Calculations on GaAlO3 (space group R-3c, #167) with HSE06@PBE yield a theoretical band gap of 4.52 eV. In experiments on GaAlO3 (alloy, R-3c), the band gap is 6.45 eV (film, XPS energy-loss onset).
With PBE+D3, we obtain for ordered AuBr0.5I0.5 (space group Amm2, #38) (+2% equibiaxial strain in (010)) a theoretical band gap of 0.00 eV.
With HSE06@PBE, we obtain for h-tungsten trioxide (space group P6/mmm, #191) (under uniaxial strain of +1.6% in the [0001] direction) a theoretical band gap of 2.17 eV. When WO3 (hexagonal, P6/mmm) is measured, the band gap is 2.74 eV (nanostructure, UV-vis diffuse reflectance).
With DFT-PBE, we obtain for GaAl2BN4 (space group P1, #1) (remark: doubtful: the cells may differ in a second way, such as a distortion that only some of them made, so their differences needn't come from the stated change) a theoretical band gap of 2.11 eV.
With HSE06@PBE, we obtain for CaCdS2O8 (space group Amm2, #38) (under uniaxial strain of +2.4% in the [100] direction, other dimensions fixed) a theoretical band gap of 5.27 eV.
Calculations on Ti2VCu3 (space group P3m1, #156) (external pressure of 8 GPa) with DFT (r2SCAN) yield a theoretical band gap of 0.00 eV.
With GLLB-SC, we obtain for GaAl2As3 (space group P3m1, #156) a theoretical band gap of 1.68 eV.
Calculations on ordered NbS1.5Se0.5 (space group P3m1, #156) (-1% equibiaxial strain in (0001)) with GFN1-xTB (tight binding) yield a theoretical band gap of 0.00 eV.
With DFT-PBEsol, we obtain for manganese arsenide (space group P63/mmc, #194) (initially P63/mmc) a theoretical band gap of 0.00 eV. When MnAs (P63/mmc) is measured, the band gap is 0 eV (a metal, no gap).
Calculations on Na2AgSbBr6 (space group Fm-3m, #225) with rVV10 yield a theoretical band gap of 0.71 eV.
With HSE06@PBE, we obtain for an isolated sheet of ZrSSe a theoretical band gap of 1.72 eV.
Calculations on BaSrRu2O6 (space group Fm-3m, #225) (-1.5% equibiaxial strain in (111)) with DFT-PBEsol yield a theoretical band gap of 0.00 eV.